As measured, unstrained YN (Fm-3m) has a band gap of 1.5 eV. When rock-salt yttrium nitride in Fm3̄m, No. 225 (under uniaxial strain of -3% in the [001] direction) is calculated with QSGW, the theoretical band gap is 1.13 eV.
We ran hybrid DFT (HSE06) on Au₄Nb in I4/m, No. 87 and found that its theoretical band gap is 0.00 eV.
Experiment gives unstrained HfO2 (monoclinic, P21/c) a band gap of 5.7 eV. We ran hybrid DFT (HSE06) on rutile hafnium oxide (biaxial ε_∥ = -1%, (001) plane) and found that its theoretical band gap is 5.70 eV.
Measurements on Lu2Si2O7 (C2/m) find an optical gap of 7.15 eV (10 K, exciton peak in synchrotron VUV luminescence excitation). When Lu₂Si₂O₇ (lutetium pyrosilicate) in Fd3̄m, No. 227 is calculated with r2SCAN0+SOC, the theoretical band gap is 8.14 eV.
We ran hybrid DFT (HSE06) on Pd₂PtTi in P4/mmm, No. 123 (using the HfPtPd₂ cell parameters) and found that its theoretical band gap is 0.00 eV.
When Nb₄B₂SnTe in P6̄m2, No. 187 (under uniaxial strain of +2.4% in the [112̄0] direction) is calculated with hybrid DFT (HSE06), the theoretical band gap is 0.00 eV.
We ran TASK on Ba₂SeH₂ in I4/mmm, No. 139 and found that its theoretical band gap is 3.51 eV.
When PbLi₂GeSe₄ in I4̄2m, No. 121 is calculated with SOGGA11-X, the theoretical band gap is 4.05 eV.
When CrSi2 (P6222) is measured, the band gap is 0.36 eV (single crystal, indirect, optical). We ran hybrid DFT (HSE06) on C40 chromium disilicide and found that its theoretical band gap is 1.23 eV.
We ran SOGGA11-X on LuO₂ in Immm, No. 71 and found that its theoretical band gap is 7.32 eV.
When SnAg₂Au in P3m1, No. 156 is calculated with HSEsol+SOC, the theoretical band gap is 0.00 eV.
When AlAgPd₂ in P4/mmm, No. 123 is calculated with LAK, the theoretical band gap is 0.00 eV.
When Hf₂BiNaO₆ in Imm2, No. 44 is calculated with GW (G₀W₀@r2SCAN), the theoretical band gap is 4.34 eV.
When NaNO₃ (sodium nitrate) in R32, No. 155 is calculated with DFT-LDA, the theoretical band gap is 2.84 eV.
When SrBa₂H₃O₃Br₃ in R3, No. 146 (under uniaxial strain of +1% in the [112̄0] direction) is calculated with hybrid DFT (HSE06), the theoretical band gap is 5.49 eV.
Experiment gives unstrained SiO2 (phase not stated) a band gap of 9.0 eV (indirect). When SiO2 in C2 (-2.4% biaxial strain in the (010) plane) is calculated with evGW0@r2SCAN, the theoretical band gap is 9.31 eV.